Simulation summary

We ran DFT (r2SCAN) on SrCuSb (P6<sub>3</sub>/mmc) and found that its lowest optical phonon at the zone centre (negative if imaginary) is 65.66 cm⁻¹.

When MgZn<sub>3</sub>O<sub>4</sub> (P3m1) (biaxially strained by +2% in the (0001) plane) is calculated with DFT (r2SCAN), the hole mass (harmonic mean over directions) is 0.752 m_e, the energy relative to the unstrained cell is 6.158 meV/atom and the mean in-plane stress, positive in tension is 3.956 GPa.

We ran HSE06@PBE on Ge<sub>8</sub>S<sub>2</sub>Se<sub>5</sub>Te (Pm) and found that its computed smallest direct gap is 1.074 eV.

We ran hybrid DFT (HSE06) on Cd<sub>3</sub>ZnS<sub>2</sub>Se<sub>2</sub> (P3m1) and found that its computed smallest direct gap is 1.734 eV.

We ran optB88-vdW on B2NP (P-6m2) (remark: doubtful: it includes the strain energy of another functional's geometry) and found that its energy of formation is 0.04 eV/atom.

We ran PBE+D3 on InGaTe<sub>2</sub> (Pm) (with the lattice vectors of InGaSe<sub>2</sub>) and found that its computed band gap is 0.00 eV.

When CsGaOTe (Pmm2) is calculated with DFT-PBEsol, the density of states within about 0.2 eV of the Fermi level is 0.188 states/eV per atom and the mean Fermi velocity is 9.098 10⁵ m/s.

We ran DFT-PBEsol on PdCoOS (R3m) (+2.4% [0001] uniaxial strain, lateral dimensions fixed) and found that its mean distance to the nearest neighbour is 2.043 Å, its shortest distance from O to its first shell of neighbours is 2.015 Å and its longest distance from O to its first shell of neighbours is 2.020 Å.

When a sheet of BiSbSe3 is calculated with DFT-PBE, the electron affinity is 5.10 eV.

We ran GLLB-SC on TiSi2GeO8 (P-1) (at 4 GPa) (remark: doubtful) and found that its mean electron mass is 2.15 m_e.

We ran PET-MAD-S 1.6+D3(BJ) (machine-learned potential) on Se (P3121) (+2% biaxial strain in the (0001) plane) (remark: doubtful: it relaxed to a cell whose proportions differ from the given one's by over 8%) and found that its energy relative to the unstrained cell is 1.069 meV/atom and its mean in-plane stress, positive in tension is 0.286 GPa.

When B2 AuMn (Pm-3m) is calculated with DFT-PBE (remark: not the ground state), the volume is 16.6 Å³/atom.

We ran PBE+D3(BJ) on PbAl<sub>2</sub>SiO<sub>6</sub> (P-3m1) and found that its volume is 11.6 Å³/atom.

We ran TASK on Ba<sub>2</sub>TiPbO<sub>6</sub> (Fm-3m) and found that its mean electron mass is 0.36 m_e.

We ran PBE+rVV10L on CdI2-type VTe<sub>2</sub> (+3% [0001] uniaxial strain) and found that its density of states within about 0.2 eV of the Fermi level is 0.679 states/eV per atom, its mean Fermi velocity is 3.277 10⁵ m/s, its spin polarisation near the Fermi level is 0.37 % and its largest spin moment on one atom is 0.715 μB.

We ran SevenNet-0 (machine-learned potential) on Fe<sub>2</sub>Pt<sub>3</sub>PdNi<sub>2</sub> (Pmm2) and found that its energy of formation is -0.09 eV/atom.

We ran LAK on Nd<sub>2</sub>O<sub>3</sub> (P-3m1) (biaxially strained by +1.5% in the (0001) plane) and found that its net moment is 1.20 μB/atom.

We ran DFT-PBEsol on SrAlSn (P6<sub>3</sub>/mmc) (with the lattice vectors of SrGaSn) and found that its density of states within about 0.4 eV of the Fermi level is 0.222 states/eV per atom.

We ran PET-OMat-S (machine-learned potential) on RuNi<sub>7</sub>Si<sub>4</sub> (P-3m1) and found that its lowest optical phonon at the zone centre (negative if imaginary) is 74.24 cm⁻¹.

We ran DFT-PBE on BaPbZr<sub>2</sub>O<sub>6</sub> (Pmm2) and found that its computed band gap is 3.40 eV.

We ran hybrid DFT (HSE06) on Ca<sub>2</sub>LaTaO<sub>6</sub> (Pmm2) (with the lattice vectors of Pb<sub>2</sub>LaTaO<sub>6</sub>) and found that its computed band gap is 3.65 eV.

We ran DFT-PBEsol on Mg<sub>2</sub>GeTiO<sub>6</sub> (P4/mmm) (remark: doubtful) and found that its hole mass (harmonic mean over directions) is 1.436 m_e.

We ran MACE-MPA-0 (machine-learned potential) on GdB<sub>6</sub> (Pm-3m) and found that its volume is 10.0 Å³/atom. When it is measured, the volume is 9.93 Å³/atom (diffraction).

When Ga<sub>3</sub>P<sub>2</sub>Sb (I-4m2) is calculated with PET-OMAD-S (machine-learned potential), the bulk modulus is 66 GPa.